MnSe₂ (Pa3̄) | MACE-MPA-0 (machine-learned potential) | average volume per atom 19 Å^3/atom
In3BAs4 (Pm) | DFT (LDA) | average volume per atom 23 Å^3/atom
LiPtSc₂ (Fm3̄m) | DFT (r2SCAN) | electronic density of states near the Fermi level (within about 0.2 eV) 0.719 states/eV per atom | mean Fermi speed 2.303 10⁵ m/s
monoclinic AlNbO4 (C2/m), -4.5% biaxial strain in the (001) plane | SevenNet-l3i5 (machine-learned potential) | ΔE vs. the undeformed cell 54.93 meV/atom | mean in-plane normal stress in the tension-positive convention -16.39 GPa
N₆Ta₅ (P6₃/mcm) | DFT-PBE (remark: doubtful) | electronic density of states near the Fermi level (within about 0.4 eV) 0.281 states/eV per atom
Cu₅Na₃O₄ (Cm), ε_biax = -2.4% in the (001) plane | DFT-PBEsol (remark: doubtful) | lattice strain Δd/d0 of the (001) planes 2.948 %
ordered Ge₂.₅Si₀.₅N₄ (R3̄m) | PET-OMAD-S+D3(BJ) (machine-learned potential) | compression modulus 256 GPa
HfMo₂ReS₈ (P3m1), -1.5% uniaxial deformation along [0001] | DFT (LDA) | net magnetic moment μ 0.0 μB/atom
TaNbN2 (P4/mmm) | PET-OMat-S (machine-learned potential) | formation energy -0.9 eV per atom
S₃Se₃Sn₂Ti (P3m1), ε_biax = -0.8% in the (0001) plane | rev-vdW-DF2 | electronic density of states near the Fermi level (within about 0.2 eV) 0.093 states/eV per atom | ΔE vs. the undeformed cell 1.403 meV/atom | mean in-plane normal stress in the tension-positive convention -1.110 GPa
K2AgLuCl6 (Fm-3m) | PBE+D3(BJ) | average volume per atom 28 Å^3/atom
PtSeTe (P3m1), -1.2% uniaxial deformation along [112̄0] | DFT-PBEsol | mean ε_trans 0.469 %
Mg₂Pb (Fm3̄m), at a pressure of 4 GPa | MS2 | average volume per atom 24 Å^3/atom [measured: Mg2Pb (Fm-3m) at ambient pressure: volume = 26.62 Å³/atom (diffraction)]
hexagonal diamond Si (P63/mmc), +3.6% biaxial strain in the (0001) plane | GW (G0W0@LDA) | computed band gap Eg 0.9 eV [measured: unstrained Si (4-layer polytype, P63/mmc): band gap = 1.2 eV (optical transmission)]
AsGa₃PSb (Imm2) | SevenNet-0 (machine-learned potential) | average volume per atom 24 Å^3/atom
Y3NbO7 (Cmmm), at 10 GPa | DFT (r2SCAN) (remark: doubtful) | effective mass of electrons 0.92 m_0